First-principles data

Q: What does r2SCAN give for IrFe8 (space group R-3)?
A: The site magnetic moment (max.) is 2.86 μB, the spontaneous magnetization is 2.39 T, the Fermi-level spin polarization magnitude is 53 % and the magnetic energy difference ΔE = E_other − EFM (lowest-energy other order) is 252 meV per magnetic atom.

Q: What does PBEsol give for Ga2Mn (space group P4/mmm) (remark: the magnetic order is undecided)?
A: The site magnetic moment (max.) is 1.40 μB, the spontaneous magnetization is 0.31 T, the Fermi-level spin polarization magnitude is 6 % and the magnetic energy difference ΔE = E_other − EFM (lowest-energy other order) is 3 meV per magnetic atom.

Task: estimate the r2SCAN+U result for In7FeCu16O32 (space group C2).
Answer: site magnetic moment (max.) 4.04 μB, spontaneous magnetization 0.00 T and magnetic energy difference ΔE = E_other − EFM (lowest-energy other order) -21 meV per magnetic atom

Q: What does r2SCAN give for Co3Sr2O8 (space group R-3m) (remark: the magnetic order is undecided)?
A: The site magnetic moment (max.) is 0.78 μB, the spontaneous magnetization is 0.00 T and the magnetic energy difference ΔE = E_other − EFM (lowest-energy other order) is -1 meV per magnetic atom.

Q: What does r2SCAN give for VIn2O5 (space group Pnma) (remark: the magnetic order is undecided)?
A: The site magnetic moment (max.) is 0.77 μB, the spontaneous magnetization is 0.12 T and the magnetic energy difference ΔE = E_other − EFM (lowest-energy other order) is 4 meV per magnetic atom.

Q: What does r2SCAN give for Pt4Co5 (space group I4/mmm)?
A: The site magnetic moment (max.) is 2.17 μB, the spontaneous magnetization is 1.15 T, the Fermi-level spin polarization magnitude is 69 % and the magnetic energy difference ΔE = E_other − EFM (lowest-energy other order) is 96 meV per magnetic atom.

Q: What does r2SCAN give for hcp Y?
A: The site magnetic moment (max.) is 0.41 μB, the spontaneous magnetization is 0.24 T, the Fermi-level spin polarization magnitude is 7 % and the magnetic energy difference ΔE = E_other − EFM (lowest-energy other order) is 6 meV per magnetic atom.

Task: estimate the r2SCAN result for V3NaO7 (space group Pmmn) (remark: the magnetic order is undecided).
Answer: site magnetic moment (max.) 0.61 μB, spontaneous magnetization 0.17 T and magnetic energy difference ΔE = E_other − EFM (lowest-energy other order) -1 meV per magnetic atom

Task: estimate the r2SCAN result for Nd5Se4 (space group R-3m) (remark: 4f moments left out; the magnetic order is undecided).
Answer: site magnetic moment (max.) 0.13 μB, spontaneous magnetization 0.03 T and Fermi-level spin polarization magnitude 0.00 %

Q: What does r2SCAN+U+rVV10 give for pyrochlore V2Lu2O7 (space group Fd-3m)?
A: The site magnetic moment (max.) is 0.83 μB, the spontaneous magnetization is 0.19 T and the magnetic energy difference ΔE = E_other − EFM (lowest-energy other order) is 6 meV per magnetic atom.
When it is measured, the ordered moment is 0.95 μB (powder, for V, 5 K, SQUID saturation moment per V) and the saturation moment per atom is 0.169 μB (pyrochlore, 4.2 K).

Task: estimate the r2SCAN result for Mn4Sb3Te (space group P-6m2) (remark: the magnetic order is undecided).
Answer: site magnetic moment (max.) 4.22 μB, spontaneous magnetization 0.00 T, Fermi-level spin polarization magnitude 0.00 % and magnetic energy difference ΔE = E_other − EFM (lowest-energy other order) -1 meV per magnetic atom

Q: What does r2SCAN give for CoNiCa2N2 (space group P42/mnm)?
A: The site magnetic moment (max.) is 1.20 μB, the spontaneous magnetization is 0.13 T, the Fermi-level spin polarization magnitude is 99 % and the magnetic energy difference ΔE = E_other − EFM (lowest-energy other order) is 18 meV per magnetic atom.

Task: estimate the r2SCAN result for Al4Gd (space group Imma).
Answer: site magnetic moment (max.) 7.16 μB, spontaneous magnetization 0.00 T, Fermi-level spin polarization magnitude 0.00 % and magnetic energy difference ΔE = E_other − EFM (lowest-energy other order) -34 meV per magnetic atom

Task: estimate the r2SCAN+U+rVV10 result for MnNbOF5·4H2O (space group P21).
Answer: site magnetic moment (max.) 4.22 μB, spontaneous magnetization 0.00 T and magnetic energy difference ΔE = E_other − EFM (lowest-energy other order) -1 meV per magnetic atom

Task: estimate the HSE06 result for Na8Tl7Ni8BF48 (space group P1) (remark: the magnetic order is undecided).
Answer: site magnetic moment (max.) 1.76 μB, spontaneous magnetization 0.00 T and magnetic energy difference ΔE = E_other − EFM (lowest-energy other order) 0.0 meV per magnetic atom

Task: estimate the r2SCANh result for In5ZnLu6O18 (space group Cm) (remark: the magnetic order is undecided).
Answer: site magnetic moment (max.) 0.24 μB and spontaneous magnetization 0.03 T

Task: estimate the r2SCAN+U result for Fe2GeO4 (space group Pnma).
Answer: site magnetic moment (max.) 3.47 μB, spontaneous magnetization 0.00 T and magnetic energy difference ΔE = E_other − EFM (lowest-energy other order) -18 meV per magnetic atom
Measurements on Fe2GeO4 (Fd-3m) find an ordered moment of 3 μB (for Fe, give or take 0.1, in a non-coplanar order with six propagation vectors, by neutron diffraction, on a single crystal).

Q: What does r2SCAN give for VMn2Si (space group Fm-3m)?
A: The site magnetic moment (max.) is 0.87 μB, the spontaneous magnetization is 0.26 T and the Fermi-level spin polarization magnitude is 100 %.

Task: estimate the r2SCAN+U result for CrMgNa2F7 (space group Imma) (remark: the magnetic order is undecided).
Answer: site magnetic moment (max.) 2.41 μB, spontaneous magnetization 0.26 T and magnetic energy difference ΔE = E_other − EFM (lowest-energy other order) 0.0 meV per magnetic atom

Q: What does r2SCAN+U+rVV10 give for VCa2O3 (space group P-3m1)?
A: The site magnetic moment (max.) is 2.21 μB, the spontaneous magnetization is 0.00 T and the magnetic energy difference ΔE = E_other − EFM (lowest-energy other order) is -107 meV per magnetic atom.

Q: What does r2SCAN+rVV10 give for cryolite-type CrNa3F6 (remark: the magnetic order is undecided)?
A: The site magnetic moment (max.) is 2.39 μB, the spontaneous magnetization is 0.29 T and the magnetic energy difference ΔE = E_other − EFM (lowest-energy other order) is 0.0 meV per magnetic atom.

Task: estimate the r2SCAN result for ZnCeGe (space group P63/mmc) (remark: the magnetic order is undecided).
Answer: site magnetic moment (max.) 1.05 μB, spontaneous magnetization 0.00 T, Fermi-level spin polarization magnitude 0.00 % and magnetic energy difference ΔE = E_other − EFM (lowest-energy other order) 0.0 meV per magnetic atom

Task: estimate the r2SCAN result for double perovskite IrFeCa2O6.
Answer: site magnetic moment (max.) 3.74 μB, spontaneous magnetization 0.00 T and magnetic energy difference ΔE = E_other − EFM (lowest-energy other order) -25 meV per magnetic atom

Q: What does r2SCAN give for La5Ge3 (space group P63/mcm) (remark: the magnetic order is undecided)?
A: The site magnetic moment (max.) is 0.14 μB and the spontaneous magnetization is 0.06 T.

Q: What does r2SCAN give for YCu6O8I (space group Fm-3m) (remark: the magnetic order is undecided)?
A: The site magnetic moment (max.) is 0.45 μB, the spontaneous magnetization is 0.24 T, the Fermi-level spin polarization magnitude is 97 % and the magnetic energy difference ΔE = E_other − EFM (lowest-energy other order) is 4 meV per magnetic atom.

Task: estimate the r2SCAN+U result for CrGaO3 (space group R-3).
Answer: site magnetic moment (max.) 2.43 μB, spontaneous magnetization 0.00 T and magnetic energy difference ΔE = E_other − EFM (lowest-energy other order) -37 meV per magnetic atom

Q: What does r2SCAN give for Ti3TlC (space group Pm-3m)?
A: The site magnetic moment (max.) is 0.27 μB, the spontaneous magnetization is 0.00 T, the Fermi-level spin polarization magnitude is 0.00 % and the magnetic energy difference ΔE = E_other − EFM (lowest-energy other order) is -6 meV per magnetic atom.

Q: What does r2SCAN+U+rVV10 give for Cr2NiCuO8 (space group P-1)?
A: The site magnetic moment (max.) is 1.65 μB, the spontaneous magnetization is 0.00 T and the magnetic energy difference ΔE = E_other − EFM (lowest-energy other order) is -20 meV per magnetic atom.

Q: What does r2SCAN+U give for Li2CuO2 (space group Immm)?
A: The site magnetic moment (max.) is 0.66 μB, the spontaneous magnetization is 0.00 T and the magnetic energy difference ΔE = E_other − EFM (lowest-energy other order) is -3 meV per magnetic atom.
Measurements on Li2CuO2 (Immm) find an ordered moment of 0.96 μB (orthorhombic Immm, for Cu, powder neutron diffraction) and a saturation moment per atom of 0.198 μB (single crystal, in a saturating field, 1.45 K, pulsed-field magnetization to 60 T).

Q: What does HSE06 give for AgLa4O7 (space group C2/m)?
A: The site magnetic moment (max.) is 0.30 μB and the spontaneous magnetization is 0.00 T.

Task: estimate the r2SCAN result for In5Cu2Ti4 (space group I4/mmm).
Answer: site magnetic moment (max.) 0.64 μB, spontaneous magnetization 0.00 T, Fermi-level spin polarization magnitude 0.00 % and magnetic energy difference ΔE = E_other − EFM (lowest-energy other order) -20 meV per magnetic atom

Q: What does r2SCAN+rVV10 give for In11PdZn12Ag12Se36 (space group Cm)?
A: The site magnetic moment (max.) is 0.83 μB, the spontaneous magnetization is 0.00 T and the magnetic energy difference ΔE = E_other − EFM (lowest-energy other order) is -26 meV per magnetic atom.